formula	symmetry	case	theory	volume [Å³/atom]	measured
CsCl-type MgSc	-	+2% [110] uniaxial strain	r²SCAN+rVV10	23	-
Ni3O4	Fd-3m	-	r2SCAN	9	-
Fe3CoPt3Ni5	Pmm2	-	PET-OMat-S (machine-learned potential)	12	-
Y₂Sc₂InN₅	C2/m, monoclinic	-	MACE-MPA-0 (machine-learned potential)	13	-
rock-salt KBr	Fm3̄m, cubic	-	PET-MAD-S 1.6+D3(BJ) (machine-learned potential)	35	volume = 35.94 Å³/atom (diffraction)
Na₂NbSbO₆	R3̄, rhombohedral	ordered, space group R3̄, 100% unlike pairs	PBE	14	-
Au₂CuCl₃	P3̄m1, trigonal	-	PET-OMat-S (machine-learned potential)	20	-
AgLiO	P4/mmm	at 2.5 GPa	PBEsol	11	-
TiMoGe₂Si₂	F222, orthorhombic	-	r2SCAN	15	-
Hf₃ZrC₃O	Pmmm, orthorhombic	-	MACE-MPA-0 (machine-learned potential)	12	-
HfZrNb₂O₈	P2, monoclinic	-	MACE-MPA-0 (machine-learned potential)	13	-
HfZrTiN₃	P6̄m2, hexagonal	under biaxial strain of +1% in the (0001) plane	PBE	11	-
In₄GaAlN₆	P3m1, trigonal	-	PBEsol	14	-
B2 YZn	-	-	PBEsol	22	volume = 22.56 Å³/atom (diffraction)
CoNi₃Si₈	Pm3̄m, cubic	under biaxial strain of +0.8% in the (110) plane	SevenNet-0 (machine-learned potential)	13	-
Ga₃PAs₂	Cmc2₁, orthorhombic	-	GFN1-xTB (tight binding)	23	-
SnGe₂Si₃N₈	C2, monoclinic	-	PBEsol	11	-
Cu2InGaO4	P-3m1	+2.4% biaxial strain in the (0001) plane	MACE-MPA-0 (machine-learned potential)	13	-
B2 MgY	Pm-3m	-	PBEsol	27	volume = 27.20 Å³/atom (diffraction)
Sc₄Al₃N₇	Immm, orthorhombic	under biaxial strain of +2.4% in the (001) plane	MACE-MPA-0 (machine-learned potential)	11	-
Ni₃Pd	P3̄m1, trigonal	-	PBEsol	12	-
YAlO₃	R3̄c, rhombohedral	-	SevenNet-0+D3(BJ) (machine-learned potential)	10	YAlO3 (P63/mmc): volume = 12.34 Å³/atom (diffraction)
ordered Sn₀.₂₅Si₀.₇₅O₂	P2/m, monoclinic	-	PBE	9	-
K2NiF4-type Sr₂ZrO₄	-	under biaxial strain of -1.5% in the (001) plane	r2SCAN	15	-